Simulation summary

Within mBEEF, CuPtNiGa [P4/nmm] is found to have a DOS near E_F (about ±0.2 eV) of 0.397 states/eV per atom.
orthorhombic Ta₃Co₅ [Cmmm, orthorhombic] (at a pressure of 16 GPa) was studied in rSCAN, where its DOS near E_F (about ±0.2 eV) equals 0.805 states/eV per atom.
orthorhombic Ta₅Rh [Cmmm, orthorhombic] (under uniaxial strain of +1% in the [100] direction) was studied in PBEsol, where its DOS near E_F (about ±0.2 eV) equals 0.709 states/eV per atom, its E_strained − E_unstrained equals 0.747 meV atom⁻¹ and its uniaxial stress σ (positive in tension) equals 1.601 GPa.
Within PBEsol, tetragonal LaAgGe₂Al [I4̄m2, tetragonal] is found to have a DOS near E_F (about ±0.2 eV) of 0.351 states/eV per atom, a polycrystalline shear modulus in the Voigt-Reuss-Hill approximation of 29.05 GPa, an E_VRH of 78.24 GPa, an elastic stiffness coefficient c11 of 141.7 GPa, an elastic stiffness coefficient c12 of 52.16 GPa and an elastic stiffness coefficient c13 of 63.55 GPa.
Within PBEsol, orthorhombic USi₂ [Cmmm, orthorhombic] is found to have a DOS near E_F (about ±0.2 eV) of 0.928 states/eV per atom.
Within r2SCAN+SOC, Hf3TiCr2Si4 [Amm2] is found to have a DOS near E_F (about ±0.2 eV) of 0.447 states/eV per atom.
monoclinic Ta₅W₂ [C2/m, monoclinic] was studied in HSE06, where its DOS near E_F (about ±0.2 eV) equals 0.702 states/eV per atom, its polycrystalline shear modulus in the Voigt-Reuss-Hill approximation equals 89.86 GPa, its E_VRH equals 238.7 GPa, its Poisson's ratio (Voigt–Reuss–Hill average) equals 0.328, its longitudinal wave velocity of the polycrystalline aggregate equals 4.496 km/s and its polycrystalline shear wave velocity equals 2.274 km/s.
hexagonal Sc₆PtSe₂ [P6̄2m, hexagonal] (in the Sc₆PtTe₂ lattice) was studied in PBEsol, where its DOS near E_F (about ±0.2 eV) equals 1.264 states/eV per atom.
Within r2SCAN, orthorhombic Sc₅AsBi₄ [Immm, orthorhombic] is found to have a DOS near E_F (about ±0.2 eV) of 0.167 states/eV per atom.
tetragonal Ni₂Pd₂SbAs [P4mm, tetragonal] was studied in HSE06, where its DOS near E_F (about ±0.2 eV) equals 0.539 states/eV per atom.
Within LDA, tetragonal Co₄PdAl₅ [P4/mmm, tetragonal] is found to have a DOS near E_F (about ±0.2 eV) of 0.375 states/eV per atom.
orthorhombic IrCuC₄ [Cmmm, orthorhombic] (in the IrCuO₄ lattice) was studied in r2SCAN, where its DOS near E_F (about ±0.2 eV) equals 0.368 states/eV per atom.
hexagonal LiBa₂AuAs₂ [P6̄m2, hexagonal] was studied in HSE06, where its DOS near E_F (about ±0.2 eV) equals 0.010 states/eV per atom.
cubic Ba₂DyBiO₆ [Fm3̄m, cubic] (at a pressure of 4 GPa) was studied in PBEsol+SOC, where its DOS near E_F (about ±0.2 eV) equals 0.368 states/eV per atom, its maximum local spin moment equals 4.809 μB and its magnitude of the largest atomic orbital magnetic moment equals 2.150 μB.
Within optB88-vdW, A15 Nb is found to have a DOS near E_F (about ±0.2 eV) of 1.438 states/eV per atom.
Measurements on unstrained FeGe (P6/mmm) find an ordered moment of 1.6 μB (single crystal, for Fe, 4.2 K, single-crystal neutron diffraction). hexagonal FeGe (under uniaxial strain of +2.4% in the [112̄0] direction) was studied in rMS-RPBEl, where its DOS near E_F (about ±0.2 eV) equals 0.654 states/eV per atom, its near-E_F spin polarization equals -40.71 % and its maximum local spin moment equals 1.625 μB.